Calculated properties

Task: estimate the rigid-ion Morse (force field) result for ZrMnO3 [R3c] (ε_biax = +1.5% in the (0001) plane).
Answer: volume 12.5 Å³ per atom

Q: What does r2SCAN+D3(BJ) give for hexagonal C40 titanium disilicide (ε_biax = -1% in the (10-10) plane)?
A: The volume is 13.5 Å³ per atom.
Measurements on unstrained TiSi2 (Fddd) find a volume of 14.14 Å³/atom (diffraction).

Task: estimate the BEEF-vdW result for NiHf4Sb [P4/mcc].
Answer: volume 20.4 Å³ per atom

Task: estimate the PET-OMAD-S (machine-learned potential) result for SrLaAgSe3 [C2/m] (-0.75% biaxial strain in the (010) plane).
Answer: volume 27.0 Å³ per atom

Task: estimate the r2SCAN+D3(BJ) result for C2H8Cl2N4Se2Zn [P-1].
Answer: volume 14.0 Å³ per atom

Task: estimate the r2SCAN+D3(BJ) result for GaHgCl4 [P-1] (1 GPa).
Answer: volume 25.1 Å³ per atom

Q: What does rev-vdW-DF2 give for SnS (tin monosulfide) [Amm2]?
A: The volume is 25.8 Å³ per atom.
Experiment gives SnS (Pnma) a volume of 24.31 Å³/atom (diffraction).

Task: estimate the PET-OMat-S (machine-learned potential) result for Sc4CSeS2 [P-1] (ε_biax = -2.4% in the (001) plane).
Answer: volume 16.7 Å³ per atom

Task: estimate the r2SCAN+rVV10 result for InAlCr2Se6 [Cm] (magnetic moments reversed on every other (001) plane).
Answer: volume 23.1 Å³ per atom

Task: estimate the GFN1-xTB (tight binding) result for Al3In2P5 [R3m] (ε_biax = +1% in the (0001) plane).
Answer: volume 23.7 Å³ per atom

Q: What does GGA-PBEsol give for GeC (germanium carbide) [P3m1] (2 GPa)?
A: The volume is 11.8 Å³ per atom.

Task: estimate the PET-OMAD-S (machine-learned potential) result for MgZnSiAl2 [I4mm].
Answer: volume 17.6 Å³ per atom

Q: What does PBEsol+D3 give for Na2BrI [P4/mmm]?
A: The volume is 28.6 Å³ per atom.

Q: What does r²SCAN give for Mn6C [P-31m]?
A: The volume is 9.9 Å³ per atom.

Q: What does r2SCAN+D3(BJ) give for Ca2SnO4 (calcium orthostannate) [Fddd]?
A: The volume is 15.2 Å³ per atom.
In experiments on Ca2SnO4 (Pbam), the volume is 13.02 Å³/atom (diffraction).

Task: estimate the r²SCAN result for Al3Ga3In2As8 [P3m1] (ε_biax = -0.8% in the (10-10) plane).
Answer: volume 23.9 Å³ per atom

Task: estimate the HSE12 result for V2CrIr9 [P4/mmm].
Answer: volume 13.7 Å³ per atom

Task: estimate the PET-OMAD-S+D3(BJ) (machine-learned potential) result for AlGa7Te3Se5 [P3m1] (2 GPa).
Answer: volume 23.6 Å³ per atom

Task: estimate the TM result for B11 AuTi [P4/nmm].
Answer: volume 16.6 Å³ per atom
Experiment gives AuTi (Pm-3m) a volume of 17.23 Å³/atom (diffraction).

Task: estimate the GGA-PBEsol result for NiCo2Fe9Mn3 [Cm] (remark: doubtful).
Answer: volume 10.1 Å³ per atom

Task: estimate the PET-OMat-S (machine-learned potential) result for Ti2MoGa2 [P4/mbm].
Answer: volume 15.9 Å³ per atom

Task: estimate the GGA-PBEsol result for Ru5Co3Ni2 [Amm2] (ordered Amm2 structure with 60% unlike-atom pairs).
Answer: volume 11.9 Å³ per atom

Task: estimate the MACE-MPA-0 (machine-learned potential) result for MnFeCoNi [Pmmm] (at 3 GPa).
Answer: volume 11.3 Å³ per atom

Task: estimate the GGA-PBEsol result for AgTaO3 (silver tantalate) [C2/m] (3 GPa).
Answer: volume 12.6 Å³ per atom
Experimentally, AgTaO3 (R3c) at ambient pressure has a volume of 12.10 Å³/atom (diffraction).